When Zn2SeTe in R3m is calculated with LAK, the volume is 27 Å³ per atom. When Lu2ScIn9 in P-3m1 (-2.4% (11-20) biaxial strain, out-of-plane dimension fixed) is calculated with PBE, the calculated band gap is 0.0 eV. When wurtzite HgS is calculated with PET-MAD-S 1.6 (machine-learned potential), the lowest optical phonon at the zone centre (negative if imaginary) is 22.42 cm⁻¹. We ran PBE+D3(BJ) on In7AlAs8 in P-42m and found that its volume is 28 Å³ per atom. We ran PBEsol on NbZr4N5 in Immm and found that its volume is 12 Å³ per atom. When NiCu3 in Fm-3m is calculated with r2SCAN, the volume is 11 Å³ per atom. When ordered Ge2.5Si0.5N4 in F-43m is calculated with PET-MAD-S 1.6+D3(BJ) (machine-learned potential), the volume is 9 Å³ per atom. When CoAl in R-3m (+0.75% uniaxial strain along [11-20]) is calculated with PBE, the density of states within about 0.2 eV of the Fermi level is 0.861 states/eV per atom, the mean Fermi velocity is 3.543 10⁵ m/s, the spin polarisation near the Fermi level is -29.99 % and the largest spin moment on one atom is 0.683 μB. When LaMnFeGe2 in I-4m2 (uniaxially strained by +4.5% along [110]) is calculated with MACE-MPA-0 (machine-learned potential), the volume is 19 Å³ per atom. We ran PET-OMAD-S (machine-learned potential) on Hg6ZnSeTe6 in R3m and found that its volume is 33 Å³ per atom. When C54 TiSi2 (at 7.5 GPa) is calculated with r2SCAN, the volume is 13 Å³ per atom. In the lab, TiSi2 (Fddd) at ambient pressure shows a volume of 14.14 Å³/atom (diffraction). When GaBP2 in P3m1 is calculated with LDA (remark: doubtful: the gap is so narrow that the bands may be inverted), the hole mass (harmonic mean over directions) is 0.313 m_e. We ran PET-OMat-S (machine-learned potential) on Co2OS in P-6m2 (at 10 GPa) and found that its lowest optical phonon at the zone centre (negative if imaginary) is 150.0 cm⁻¹. When MoSiC2 in P3m1 (under biaxial strain of -0.75% in the (0001) plane) is calculated with PBEsol, the density of states within about 0.2 eV of the Fermi level is 0.426 states/eV per atom. We ran PBE+U on NiVAlO4 in Imma and found that its lattice constant a is 5.780 Å, its lattice constant b is 6.049 Å and its lattice constant c is 8.345 Å. When CuRu3 in R-3m is calculated with revPBE (remark: doubtful: it includes the strain energy of another functional's geometry), the energy of formation is 0.2 eV per atom.